First-principles data

When AuRuNiSi3 [#6] is calculated with HSE06, the calculated bandgap energy is 0.00 eV.
When HfNb3Co8Cu4 [#221] (in the unit cell of HfNb3Co8Al4) is calculated with PBEsol, the calculated bandgap energy is 0.00 eV.
We ran PET-OMAD-S (machine-learned potential) on La2Pt3Hg3 [Amm2] (-0.8% biaxial strain in the (001) plane) and found that its average volume per atom is 22.0 Å^3/atom.
We ran HSE06 on ScV2O6 [#12] and found that its calculated bandgap energy is 0.00 eV.
We ran rMS-RPBEl on CrB3 [#166] and found that its DOS near EF (about ±0.2 eV) is 0.347 states/eV per atom.
We ran HSE06 on Pt3Ni5 [I-4m2] (remark: doubtful: the cell isn't fully relaxed) and found that its DOS near EF (about ±0.2 eV) is 0.364 states/eV per atom, its spin polarisation of the electronic states near the Fermi level is -40.94 % and its largest local spin magnetic moment μ_spin is 1.187 μB.
When ordered MoSSe0.5Te0.5 [#156] (-2% equibiaxial strain in (0001)) is calculated with rev-vdW-DF2, the average volume per atom is 19.5 Å^3/atom.
Experiment gives TaSn2 (Fddd) a volume of 22.04 Å³/atom (diffraction). We ran r2SCAN on TaSn2 [#181] and found that its average volume per atom is 20.6 Å^3/atom.
We ran r²SCAN+D3(BJ) on HfSSe [#12] (at p = 1.5 GPa) and found that its average volume per atom is 22.7 Å^3/atom.
We ran TM on GeSiO3 [#221] and found that its average volume per atom is 9.2 Å^3/atom.
When Ti2Fe2RhPdAl2 [#115] is calculated with r2SCAN, the largest local spin magnetic moment μ_spin is 1.030 μB.
When Pb2HgS2Te [#8] is calculated with PET-MAD-S 1.6 (machine-learned potential), the incompressibility is 21 GPa.
When Ba2Ga3Al4Ge [#115] is calculated with PBEsol, the DOS near EF (about ±0.2 eV) is 0.223 states/eV per atom, the Hill shear modulus is 40.86 GPa, the Young's modulus E in the Hill approximation is 99.02 GPa, the elastic stiffness c11 is 96.66 GPa, the elastic stiffness c12 is 31.86 GPa and the elastic stiffness c13 is 39.82 GPa.
We ran LDA on a sheet of NbSnTe4 (remark: doubtful: it includes the strain energy of another functional's geometry) and found that its formation energy from the elements is -0.07 eV per atom.
Experiment gives C24H20O4 (P21/c) at ambient pressure a volume of 9.59 Å³/atom (270 K, diffraction). We ran r²SCAN+D3(BJ) on C24H20O4 [#14] (at p = 4 GPa) and found that its average volume per atom is 7.6 Å^3/atom.
We ran PET-MAD-S 1.6 (machine-learned potential) on Ti3Mo [#63] (remark: doubtful: it relaxed to a cell whose proportions differ from the given one's by over 8%) and found that its minimum optical phonon frequency ω_min at the Γ point (imaginary modes negative) is 109.1 1/cm.
We ran MACE-MPA-0 (machine-learned potential) on MgVF6 [#12] (C2/m-type order, 56% pairs of dissimilar atoms) and found that its average volume per atom is 15.1 Å^3/atom.
We ran OFR2 on Pt7Ag4 [#12] (remark: doubtful: it includes the strain energy of another functional's geometry) and found that its formation energy from the elements is -0.02 eV per atom.
When nickel germanide (NiGe) [#198] is calculated with HSE06 (remark: doubtful: it includes the strain energy of another functional's geometry), the formation energy from the elements is -0.19 eV per atom.
We ran GW (G0W0 from HSE06) on Au5ScS4 [#2] and found that its calculated lowest direct bandgap is 1.381 eV.
We ran r²SCAN+SOC on Nb8Co4SnSb3 [Cm] (-3.6% biaxial strain in the (100) plane, other dimensions held) and found that its DOS near EF (about ±0.4 eV) is 0.810 states/eV per atom.
We ran PBEsol on AgCuZnSnSe4 [#5] (atomic ordering with C2 symmetry) and found that its average volume per atom is 24.1 Å^3/atom.
We ran HSE06 on strontium metatantalate (SrTa2O6) [#162] (+2.4% equibiaxial strain in (10-10)) and found that its unit-cell edge length c is 5.472 Å, its calculated density is 6.728 g/cm3, its mean nearest-neighbor separation is 2.053 Å, its minimum distance from O to its nearest neighbors is 1.984 Å, its distance from oxygen to the furthest atom in its first coordination sphere is 2.002 Å and its perpendicular strain ε⊥ along the (10-10) normal is -1.673 %.
When GeSc2S4 [#67] is calculated with PBEsol (remark: doubtful: it relaxed to a cell whose proportions differ from the given one's by over 8%), the formation energy from the elements is -1.40 eV per atom.
We ran HSEsol+SOC on CsInCuSe2 [#67] and found that its calculated bandgap energy is 0.00 eV.
We ran r2SCAN on Pb2GeF8 [#12] and found that its calculated density is 6.210 g/cm3, its mean nearest-neighbor separation is 2.008 Å, its lattice parameter a is 10.19 Å, its unit-cell parameter b is 7.464 Å, its unit-cell edge length c is 4.743 Å and its conventional unit-cell parameter β is 108.6 degrees.
We ran rVV10 on C6H9N3S2 [#4] and found that its me* is 1.80 m_e.
We ran PBEsol on CsNbCl6 [R-3m] (remark: doubtful) and found that its hole effective mass (harmonic mean over directions) is 2.050 m_e.
When Ca2NiAu3Ga4 [#115] (+2.4% equibiaxial strain in (100)) is calculated with r2SCAN, the DOS near EF (about ±0.2 eV) is 0.456 states/eV per atom and the average in-plane stress (tensile positive) is 2.862 GPa.
We ran MVS on MnCuS2 [#166] and found that its total magnetic moment per atom is 0.91 Bohr magnetons per atom.
When Cs2InBiBr6 [Fm-3m] is calculated with r²SCAN0, the calculated lowest direct bandgap is 2.084 eV.
When ordered Hg0.4Cd0.6S0.6Se0.4 [#160] is calculated with HSE06, the calculated density is 6.083 g/cm3, the mean nearest-neighbor separation is 2.584 Å, the lattice parameter a is 4.246 Å, the unit-cell edge length c is 52.06 Å and the mean Hg-site bond distance (CN = 4) is 2.593 Å.